DFT results

compound & symmetry & case & experimental value & functional & result \\
\hline
HfPtS2Te2 & Pm & - & - & rev-vdW-DF2 & lattice parameter along the a axis 6.189 Å; lattice parameter b 3.761 Å; lattice constant c 6.193 Å; crystal density 7.983 g/cm^3; average nearest-neighbour interatomic distance 2.552 Å; interaxial angle β in the conventional cell 90.62 degrees \\
trigonal Au2PbSnO4 & P-3m1, trigonal & at 2.5 GPa & - & DFT-PBE & lattice parameter along the a axis 3.550 Å; lattice constant c 12.55 Å; crystal density 9.507 g/cm^3; average nearest-neighbour interatomic distance 2.094 Å; min. Au–1NN distance 1.992 Å; maximum first-shell Au–neighbour separation r_max 2.060 Å \\
monoclinic Sb2O5 & P21/c, monoclinic & at 2.5 GPa & Sb2O5 (C2/c) at ambient pressure: density = 6.7 g/cm³ & DFT-r2SCAN & lattice parameter along the a axis 9.718 Å; lattice parameter b 4.833 Å; lattice constant c 7.168 Å; crystal density 6.813 g/cm^3; average nearest-neighbour interatomic distance 1.934 Å; min. Sb–1NN distance 1.879 Å \\
tetragonal HfO2 & - & at 2.5 GPa & HfO2 (phase not stated) at ambient pressure: density = 10.1 g/cm³ & DFT-PBE & lattice parameter along the a axis 3.577 Å; lattice constant c 5.192 Å; crystal density 10.53 g/cm^3; average nearest-neighbour interatomic distance 2.063 Å; min. O–1NN distance 2.063 Å; maximum first-shell O–neighbour separation r_max 2.063 Å \\
RhCo2 & P-3m1 & - & - & DFT-PBE & lattice parameter along the a axis 2.610 Å; lattice constant c 6.256 Å; crystal density 9.933 g/cm^3; average nearest-neighbour interatomic distance 2.511 Å \\
rhombohedral ordered Zr0.5Ti0.5N & R-3m, rhombohedral & - & - & DFT-PBE & lattice parameter along the a axis 3.141 Å; lattice constant c 15.29 Å; crystal density 6.372 g/cm^3; average nearest-neighbour interatomic distance 2.194 Å; min. Ti–1NN distance 2.170 Å; maximum first-shell Ti–neighbour separation r_max 2.170 Å \\
rock-salt LaS & - & - & a = 5.854 Å, density = 5.75 g/cm³ (293 K) & DFT-PBE & lattice parameter along the a axis 5.887 Å; crystal density 5.565 g/cm^3; average nearest-neighbour interatomic distance 2.944 Å \\
ZnO & P42/mnm & - & ZnO (P63mc): density = 5.606 g/cm³ (bulk) & DFT-PBEsol & lattice parameter along the a axis 5.528 Å; lattice constant c 3.249 Å; crystal density 5.445 g/cm^3; average nearest-neighbour interatomic distance 1.942 Å \\
trigonal GaAl2As3 & P3m1, trigonal & - & - & DFT-PBEsol & lattice parameter along the a axis 4.015 Å; lattice constant c 9.827 Å; crystal density 4.218 g/cm^3; average nearest-neighbour interatomic distance 2.457 Å \\
ordered SnTe0.5SSe0.5 & - & atomically thin sheet & - & DFT-PBEsol & lattice parameter along the a axis 3.747 Å; lattice parameter b 6.583 Å; average nearest-neighbour interatomic distance 2.653 Å; z_max − z_min of the atomic positions 3.448 Å \\
monoclinic Y2GeSiO7 & Cm, monoclinic & -0.5% biaxial strain in the (010) plane & - & DFT-PBE & lattice parameter along the a axis 6.949 Å; lattice parameter b 9.201 Å; lattice constant c 4.868 Å; crystal density 4.263 g/cm^3; average nearest-neighbour interatomic distance 1.794 Å; min. Ge–1NN distance 1.752 Å \\
Al2PAs & P3m1 & - & - & DFT (LDA) & lattice parameter along the a axis 3.911 Å; lattice constant c 19.15 Å; crystal density 3.139 g/cm^3; average nearest-neighbour interatomic distance 2.381 Å; min. P–1NN distance 2.354 Å; maximum first-shell P–neighbour separation r_max 2.379 Å \\
monoclinic ZrO2 & P21/c & +0.75% biaxial strain in the (001) plane & ZrO2 (P21/c): a = 5.151, b = 5.212, c = 5.317 Å (high-resolution neutron powder diffraction, on the paper's own axes); unstrained ZrO2 (α, P21/c): density = 5.68 g/cm³ & DFT-PBE & lattice parameter along the a axis 5.230 Å; lattice parameter b 5.285 Å; lattice constant c 5.348 Å; crystal density 5.622 g/cm^3; average nearest-neighbour interatomic distance 2.107 Å; min. Zr–1NN distance 2.073 Å \\
Ag3AsSe3 & R3c & +0.5% biaxial strain in the (0001) plane & unstrained Ag3AsSe3 (R3c): a = 11.299, c = 8.759 Å (diffraction) & DFT-PBEsol & lattice parameter along the a axis 11.39 Å; lattice constant c 8.328 Å; crystal density 6.761 g/cm^3; average nearest-neighbour interatomic distance 2.496 Å; min. Se–1NN distance 2.455 Å; maximum first-shell Se–neighbour separation r_max 2.735 Å \\
tetragonal CaSnCl4 & P4/nmm, tetragonal & at 4 GPa & - & rev-vdW-DF2 & lattice parameter along the a axis 5.129 Å; lattice constant c 10.26 Å; crystal density 3.699 g/cm^3; average nearest-neighbour interatomic distance 2.715 Å; min. Ca–1NN distance 2.845 Å; maximum first-shell Ca–neighbour separation r_max 2.995 Å \\
orthorhombic CaMgMnO4 & Fmm2, orthorhombic & - & - & DFT-PBEsol & lattice parameter along the a axis 5.151 Å; lattice parameter b 5.152 Å; lattice constant c 11.35 Å; crystal density 4.043 g/cm^3; average nearest-neighbour interatomic distance 1.924 Å \\
HfZr2SnS8 & I-4 & at 4 GPa & - & DFT-PBEsol & lattice parameter along the a axis 6.086 Å; lattice constant c 12.66 Å; crystal density 5.212 g/cm^3; average nearest-neighbour interatomic distance 2.458 Å; min. Sn–1NN distance 2.398 Å; maximum first-shell Sn–neighbour separation r_max 2.398 Å \\
monoclinic ordered Sn1.5Ge0.5SiN4 & Pm, monoclinic & +2% biaxial strain in the (001) plane & - & DFT-PBEsol & lattice parameter along the a axis 8.293 Å; lattice parameter b 3.234 Å; lattice constant c 8.191 Å; crystal density 5.151 g/cm^3; average nearest-neighbour interatomic distance 1.849 Å; min. Sn–1NN distance 1.980 Å \\
InGaAsSb & Pmm2 & -1.2% biaxial strain in the (001) plane & - & DFT-PBE & lattice parameter along the a axis 4.308 Å; lattice parameter b 4.343 Å; lattice constant c 6.296 Å; crystal density 5.374 g/cm^3; average nearest-neighbour interatomic distance 2.614 Å; min. Ga–1NN distance 2.554 Å \\
tetragonal CaNi4Al8 & I4/mmm, tetragonal & - & - & DFT-PBE & lattice parameter along the a axis 8.608 Å; lattice constant c 5.093 Å \\
orthorhombic Ga3Al3P4As2 & Pmm2, orthorhombic & - & - & DFT-PBE & lattice parameter along the a axis 3.951 Å; lattice parameter b 3.951 Å; lattice constant c 16.72 Å; crystal density 3.588 g/cm^3; average nearest-neighbour interatomic distance 2.405 Å; min. Ga–1NN distance 2.401 Å \\
trigonal HfTiNbN3 & P-3m1, trigonal & - & - & DFT-r2SCAN & lattice parameter along the a axis 3.112 Å; lattice constant c 15.19 Å; crystal density 9.416 g/cm^3; average nearest-neighbour interatomic distance 2.179 Å \\
orthorhombic AgCu3O2 & Cmce, orthorhombic & +1% biaxial strain in the (001) plane & - & DFT-r2SCAN & lattice parameter along the a axis 5.841 Å; lattice parameter b 6.910 Å; lattice constant c 8.451 Å; crystal density 6.436 g/cm^3; average nearest-neighbour interatomic distance 1.887 Å; min. O–1NN distance 1.826 Å \\
SnMgTe2 & R-3m & at 3 GPa & - & DFT-PBEsol & lattice parameter along the a axis 4.261 Å; lattice constant c 20.74 Å; crystal density 6.084 g/cm^3; average nearest-neighbour interatomic distance 2.967 Å; average distance from the Mg site to its 6 nearest neighbors 2.926 Å \\
tetragonal Hf5CN4 & I4/mmm, tetragonal & -3% uniaxial strain along [110] & - & DFT-PBE & lattice parameter along the a axis 3.178 Å; lattice constant c 22.98 Å; crystal density 13.76 g/cm^3; average nearest-neighbour interatomic distance 2.208 Å; min. N–1NN distance 2.208 Å; maximum first-shell N–neighbour separation r_max 2.327 Å \\
monoclinic ordered Ga0.4Al0.6P0.4As0.6 & Cm, monoclinic & - & - & DFT-PBE & lattice parameter along the a axis 20.74 Å; lattice parameter b 3.994 Å; lattice constant c 5.638 Å; crystal density 3.747 g/cm^3; average nearest-neighbour interatomic distance 2.419 Å; interaxial angle β in the conventional cell 105.8 degrees \\
MgSn5O6 & P4mm & +0.8% biaxial strain in the (001) plane & - & r2SCAN+D3(BJ) & lattice parameter along the a axis 3.850 Å; lattice constant c 14.13 Å; crystal density 5.659 g/cm^3; average nearest-neighbour interatomic distance 2.163 Å; min. Sn–1NN distance 2.207 Å; maximum first-shell Sn–neighbour separation r_max 2.254 Å \\
trigonal WMo2ReS8 & P3m1, trigonal & +1.5% biaxial strain in the (0001) plane & - & PBE+D3(BJ) & lattice parameter along the a axis 3.195 Å; lattice constant c 23.86 Å; crystal density 6.444 g/cm^3; average nearest-neighbour interatomic distance 2.406 Å; min. Mo–1NN distance 2.410 Å; maximum first-shell Mo–neighbour separation r_max 2.411 Å \\
monoclinic Bi3SbSe3Te3 & Cm, monoclinic & +1% biaxial strain in the (001) plane & - & DFT-r2SCAN & lattice parameter along the a axis 21.29 Å; lattice parameter b 4.299 Å; lattice constant c 7.334 Å; crystal density 6.844 g/cm^3; average nearest-neighbour interatomic distance 2.942 Å; min. Se–1NN distance 2.830 Å \\
W2MoCrC4 & Pmm2 & -1% biaxial strain in the (001) plane & - & DFT-PBEsol & lattice parameter along the a axis 2.833 Å; lattice parameter b 5.494 Å; lattice constant c 4.963 Å; crystal density 12.12 g/cm^3; average nearest-neighbour interatomic distance 2.119 Å; min. Cr–1NN distance 2.093 Å \\
monoclinic ordered HfS0.25Se1.5Te0.25 & Pm, monoclinic & - & - & PBE+D3(BJ) & lattice parameter along the a axis 6.425 Å; lattice parameter b 3.715 Å; lattice constant c 12.32 Å; crystal density 7.606 g/cm^3; average nearest-neighbour interatomic distance 2.645 Å; interaxial angle β in the conventional cell 90.00 degrees \\
trigonal ordered HgS0.5Se0.5 & P3m1, trigonal & +0.5% uniaxial strain along [0001] & - & DFT-PBE & lattice parameter along the a axis 4.327 Å; lattice constant c 7.134 Å; crystal density 7.353 g/cm^3; average nearest-neighbour interatomic distance 2.630 Å; min. Hg–1NN distance 2.603 Å; maximum first-shell Hg–neighbour separation r_max 2.723 Å \\